First-principles data

Within r2SCAN+SOC, YZr5Zn6 [Immm, No. 71] is found to have a calculated VBM–CBM gap of 0.00 eV. Within r2SCAN, the (010) surface of LiTlZnSe2 [C2/m] (4.1 Å film) is found to have a calculated VBM–CBM gap of 2.85 eV. In3Al3GaP2As5 [Cm, No. 8] was studied in HSE06, where its calculated VBM–CBM gap equals 1.72 eV. Within HISS, a (1 0 0)-oriented surface of Ba2ThS6 [P4_2/nmc, No. 137] (5.5 Å slab) is found to have a calculated VBM–CBM gap of 3.44 eV. Experimentally, bulk Ba2ThS6 (P42/nmc) has a band gap of 2.46 eV (optical measurement). LiCaAs [P4/nmm, No. 129] was studied in LAK, where its calculated VBM–CBM gap equals 1.60 eV. Within PBEsol0, wurtzite AlSb [P63mc] is found to have a calculated VBM–CBM gap of 2.29 eV. Experimentally, AlSb (cubic, F-43m) has a band gap of 1.62 eV (298 K). Ti3SnO8 [Immm, No. 71] was studied in evGW0@PBEsol, where its calculated VBM–CBM gap equals 3.79 eV. Within HSE06, a (1 1 0)-oriented surface of ZrAg5 [P4/mmm, No. 123] (6.2 Å slab) is found to have a calculated VBM–CBM gap of 0.00 eV. A (11-20)-oriented surface of KRhTe2 [R3m, No. 160] (8.2 Å slab) was studied in HSE06, where its calculated VBM–CBM gap equals 0.67 eV. Within r2SCAN, a film with its surfaces parallel to the (11-20) planes of Mg4Pt2GaGe (ca. 11 Å thick, in the ordered crystal's own setting) is found to have a calculated VBM–CBM gap of 0.00 eV. V3Ru2Ga2 [R-3m, No. 166] was studied in r2SCAN, where its calculated VBM–CBM gap equals 0.00 eV. Within HISS, a (1 1 0)-oriented surface of YScCu2 [P4/mmm, No. 123] (4.7 Å slab) is found to have a calculated VBM–CBM gap of 0.00 eV. Within r2SCAN+rVV10, a (0 0 1)-oriented surface of FePt3Ga [C2/c, No. 15] (8.7 Å slab) is found to have a calculated VBM–CBM gap of 0.00 eV. SrMg2P2O8 [P-3] was studied in r2SCAN, where its calculated VBM–CBM gap equals 5.54 eV. A (0 0 1)-oriented surface of Sc6Rh5Ge [Immm, No. 71] (13.7 Å slab) was studied in HSE03, where its calculated VBM–CBM gap equals 0.00 eV. YbIr [Pm-3m] was studied in PBEsol, where its calculated VBM–CBM gap equals 0.00 eV. Within TM, a film with its surfaces parallel to the (101) planes of MoSi2 (roughly 12 angstroms thick) is found to have a calculated VBM–CBM gap of 0.00 eV. Within SG4, the (001) surface of Zr2NiGe2 [C2/m] (8.5 Å film) is found to have a calculated VBM–CBM gap of 0.00 eV. A (0 1 0)-oriented surface of InAl4P2As3 [Cm, No. 8] (6.0 Å slab) was studied in HSE06, where its calculated VBM–CBM gap equals 1.09 eV. A 2D sheet of ZrP2O6F2 [P-3m1, No. 164] (2-layer) was studied in HSE06+D3, where its calculated VBM–CBM gap equals 6.13 eV. A (1 1 0)-oriented surface of wurtzite-stannite Cu2CdGeSe4 (10.4 Å slab) was studied in r2SCAN+rVV10, where its calculated VBM–CBM gap equals 1.04 eV. As measured, bulk Cu2CdGeSe4 (Pmn21) has a band gap of 1.27 eV (powder, external quantum efficiency edge). A (1 1 0)-oriented surface of Y2Sc2AlN5 [C2/m, No. 12] (12.1 Å slab) was studied in HISS, where its calculated VBM–CBM gap equals 1.66 eV. Cs6AlSb3 [P21/m] was studied in HSE06, where its calculated VBM–CBM gap equals 1.10 eV. Within HSE06, ZnHfN2 [R-3m, No. 166] is found to have a calculated VBM–CBM gap of 2.24 eV. 2H-WTe2 [P6_3/mmc, No. 194] was studied in r2SCAN, where its calculated VBM–CBM gap equals 0.98 eV. When WTe2 (1T' monolayer, Pmn21) is measured, the band gap is 0.06 eV (monolayer, film, ARPES). Within PBEsol, a (0 1 0)-oriented surface of Ge2STe [P2_1/m, No. 11] (10.0 Å slab) is found to have a calculated VBM–CBM gap of 0.38 eV. A (1 1 0)-oriented surface of V9Mo2 [C2/m, No. 12] (4.0 Å slab) was studied in HSE06, where its calculated VBM–CBM gap equals 0.00 eV. Within WC, alpha-NaVO3 [C2/c, No. 15] is found to have a calculated VBM–CBM gap of 3.39 eV. Experiment gives it a band gap of 3.1 eV (powder, 295 K, diffuse reflectance). AlSiO3 [P-31m] was studied in HSE06, where its calculated VBM–CBM gap equals 6.82 eV. Within HSE06, Ba4SiGeO8 [Pm, No. 6] is found to have a calculated VBM–CBM gap of 5.79 eV. Within HSE06, a (1 0 0)-oriented surface of BaGa4 [I4/mmm, No. 139] (9.1 Å slab) is found to have a calculated VBM–CBM gap of 0.00 eV. Fe2Ir5Ni2 [C2/m] was studied in OFR2 (remark: not the ground state), where its calculated VBM–CBM gap equals 0.00 eV.